We ran r²SCAN+rVV10 on WMoAs2Br2 in P3m1 (+1% biaxial strain in the (0001) plane) and found that its mean atomic volume is 20.9 Å³ per atom. We ran MACE-MPA-0 (machine-learned potential) on Ba3CaGe2O9 in P-3m1 and found that its mean atomic volume is 14.2 Å³ per atom. When MnNiZn2 in I4/mmm (at p = 3 GPa) is calculated with DFT (r2SCAN), the mean atomic volume is 12.4 Å³ per atom. We ran DFT-PBEsol on Ir7Nb5 in Pmm2 (+1.2% uniaxial strain parallel to [010]) and found that its mean atomic volume is 15.4 Å³ per atom. When HgMg5S4Se2 in P3m1 (-3% (11-20) biaxial strain) is calculated with DFT (r2SCAN), the mean atomic volume is 23.7 Å³ per atom. When Sn6TeSe in Pmm2 (-0.8% biaxial strain in the (010) plane) is calculated with PET-OMAD-S (machine-learned potential), the mean atomic volume is 27.3 Å³ per atom. When HfNiC2 in P4/nmm is calculated with hybrid DFT (HSE06), the mean atomic volume is 10.0 Å³ per atom. When PdNiCuSn in Pmmm is calculated with DFT (LDA), the mean atomic volume is 13.5 Å³ per atom. When Ba2Pd2Pt2Sb3 in I-4m2 is calculated with DFT (r2SCAN), the mean atomic volume is 25.6 Å³ per atom. When BaNiO3 in P63mc is calculated with DFT-PBEsol, the mean atomic volume is 13.0 Å³ per atom. In experiments on it, the volume is 13.20 Å³/atom (diffraction). We ran DFT (r2SCAN) on Cd6O8Ti in Fm-3m (at p = 6 GPa) and found that its mean atomic volume is 13.0 Å³ per atom. We ran r²SCAN+rVV10 on CaCu2LaSi4 in Amm2 and found that its mean atomic volume is 18.0 Å³ per atom. When C8H4N2S2 in P21/c is calculated with r²SCAN+rVV10, the mean atomic volume is 11.2 Å³ per atom. Experimentally, it has a volume of 11.69 Å³/atom (153 K, diffraction). We ran DFT (r2SCAN) on CdCsF6NiRb in F-43m (nonmagnetic calculation) and found that its mean atomic volume is 15.5 Å³ per atom. We ran DFT (r2SCAN) on BiCo2O6Sb in R-3 (FM) and found that its mean atomic volume is 13.1 Å³ per atom. We ran DFT-PBEsol on ramsdellite O2Ti (+3% uniaxial strain parallel to [010]) and found that its mean atomic volume is 11.5 Å³ per atom. Experiment gives unstrained O2Ti (Pnma) a volume of 11.43 Å³/atom (diffraction). We ran DFT-PBEsol on BiPSb2 in I-42d and found that its mean atomic volume is 25.6 Å³ per atom. When ordered Cd0.75Hg0.25Te in Fmm2 is calculated with hybrid DFT (HSE06), the mean atomic volume is 35.3 Å³ per atom. When AgGa2Sc2 in P4/mbm is calculated with hybrid DFT (HSE06), the mean atomic volume is 19.1 Å³ per atom. When AlCu2GaO4 in P-3m1 (+0.8% (0001) biaxial strain) is calculated with DFT (LDA), the mean atomic volume is 10.3 Å³ per atom. We ran MACE-MPA-0 (machine-learned potential) on Hf2CoCu3Al2 in P3m1 and found that its mean atomic volume is 15.1 Å³ per atom. We ran DFT-PBEsol on TiMo4Cu in F-43m and found that its mean atomic volume is 15.9 Å³ per atom. We ran hybrid DFT (HSE06) on 2H-ScCuO2 in P63/mmc (+1.5% uniaxial strain along [0001]) and found that its mean atomic volume is 12.9 Å³ per atom. Experiment gives unstrained ScCuO2 (P63/mmc) a volume of 12.77 Å³/atom (50 K, diffraction). We ran PET-MAD-S 1.6 (machine-learned potential) on F6InTl in R-3 (remark: doubtful: it relaxed to a cell whose proportions differ from the given one's by over 8%) and found that its mean atomic volume is 15.0 Å³ per atom.